KHI2 in R-3m by PBEsol => total (electronic + ionic) dielectric constant 7.7
PtNO2F6 in Cmmm, +1.6% uniaxial strain along [010] by LDA => electronic density of states near the Fermi level (within about 0.2 eV) 0.731 states/eV per atom, spin polarization near the Fermi level -55.60 %, largest local magnetic moment (spin contribution) 0.418 μB
BaRh3Sn2 in P6/mmm by HSE12+SOC => calculated E_g 0.00 eV
C8H5IN4 in P-1, at 3 GPa by rVV10 => calculated E_g 2.13 eV
V2CuGa in Ama2 by r2SCAN => crystallographic density D_x 7.362 g/cm³, mean distance to the closest neighbouring atom 2.390 Å, cell length a 4.474 Å, b-axis length 6.832 Å, lattice constant c 6.941 Å, mean bond length between the Cu site and its 14 nearest neighbours 2.756 Å
Pb4Ga4GeS12 in P-421c, +3.6% biaxial strain in the (001) plane by HSE06 => calculated E_g 3.32 eV [measured: unstrained Pb4Ga4GeS12 (P-421c): band gap = 2.35 eV (optical spectrum)]
C2I4O2Pt2 in C2/c, +1.6% biaxial strain in the (010) plane by rev-vdW-DF2 (remark: doubtful) => directionally averaged hole effective mass (harmonic mean) 1.927 m_e
NaScTe2 in R-3m by r2SCAN (remark: without LO-TO splitting) => top zone-centre optical mode 246 cm^-1
Pt2Mg3 in P-3m1 by vdW-DF2 => ΔE_f -0.91 eV atom⁻¹
SrPtCuGa2 in P4/nmm by PET-MAD-S 1.6 (machine-learned potential) => elastic stiffness constant C44 18.82 GPa, Poisson's ratio (Voigt–Reuss–Hill average) 0.379, speed of sound (longitudinal, polycrystalline) 3.683 km s⁻¹, transverse acoustic velocity v_T in polycrystalline form 1.625 km s⁻¹, elastic Debye temperature θ_D 203.4 K
Ni8PdAuSn2 in P-1, at 2.5 GPa by SOGGA => electronic density of states near the Fermi level (within about 0.4 eV) 1.270 states/eV per atom
C7H7ClO4 in P-1 by rVV10 (remark: doubtful) => directionally averaged hole effective mass (harmonic mean) 5.145 m_e
NbW in Amm2, +0.8% uniaxial strain along [001] by r2SCAN => electronic density of states near the Fermi level (within about 0.2 eV) 0.642 states/eV per atom, elastic strain energy 0.367 meV/atom, σ (uniaxial, tension positive) 1.098 GPa
MgLiCuGeSTe3 in P1 by LMBJ (remark: doubtful) => directionally averaged hole effective mass (harmonic mean) 0.632 m_e
BaSrPt2Pb6 in Amm2 by r2SCAN => ΔE_f -0.53 eV atom⁻¹
Y2PdGe6 in Amm2 by r2SCAN (remark: doubtful: the k-mesh, or the interpolation on it, may be too coarse) => electronic density of states near the Fermi level (within about 0.2 eV) 0.241 states/eV per atom
BaLaAlO4 in Imma by PBE0 => calculated smallest direct gap 4.224 eV
AgScInAl in Pmmm by PET-OMAD-S (machine-learned potential) (remark: without LO-TO splitting) => top zone-centre optical mode 270 cm^-1
tetragonal Mo2B in I4/mcm, +3% biaxial strain in the (100) plane by LDA => electronic density of states near the Fermi level (within about 0.2 eV) 0.697 states/eV per atom
AgAlS2 in Pna2_1 by PBEsol => volume 20.7 A^3/atom [measured: AgAlS2 (P3m1): volume = 18.14 Å³/atom (diffraction)]
V6TeSe in R-3 by r2SCAN => electronic density of states near the Fermi level (within about 0.4 eV) 0.601 states/eV per atom
Pb3Cd2Se5 in R-3m by r2SCAN => calculated smallest direct gap 0.975 eV
CaLaGdCu6 in P6_3/mmc by HSE06 => net magnetization 0.85 μB/atom
Mn6NiBi2 in P-62m by PBEsol (remark: not the ground state) => transverse acoustic velocity v_T in polycrystalline form 1.599 km s⁻¹, elastic Debye temperature θ_D 211.2 K
CsRbH2 in P4/mmm by PBEsol+D3(BJ) => elastic stiffness constant C13 -1.17 GPa, elastic stiffness constant C33 54.55 GPa, elastic stiffness constant C44 7.65 GPa, Poisson's ratio (Voigt–Reuss–Hill average) 0.191, speed of sound (longitudinal, polycrystalline) 2.993 km s⁻¹, transverse acoustic velocity v_T in polycrystalline form 1.849 km s⁻¹
Sn2ZrPbO6 in P4mm by LDA => effective mass of electrons 0.40 m_e
Y5Zr3N8 in R-3m by r2SCAN => volume 13.5 A^3/atom
Si2GeSn in P2/m, +0.5% biaxial strain in the (010) plane by PBEsol => volume 24.1 A^3/atom
CoRhNiAg in Cmm2 by HSE12s => electronic density of states near the Fermi level (within about 0.2 eV) 0.430 states/eV per atom, spin polarization near the Fermi level -36.40 %, largest local magnetic moment (spin contribution) 2.104 μB
Zr2I4BrCl in Pm, at 6 GPa by rev-vdW-DF2 => electronic density of states near the Fermi level (within about 0.2 eV) 0.355 states/eV per atom
Fe3Mn2 in I4/mmm by PET-OMat-S (machine-learned potential) => elastic stiffness constant C44 114.2 GPa, Poisson's ratio (Voigt–Reuss–Hill average) 0.304, speed of sound (longitudinal, polycrystalline) 5.894 km s⁻¹, transverse acoustic velocity v_T in polycrystalline form 3.128 km s⁻¹, elastic Debye temperature θ_D 464.2 K
BaAl2ZrO6 in R-3 by r2SCAN => calculated smallest direct gap 4.555 eV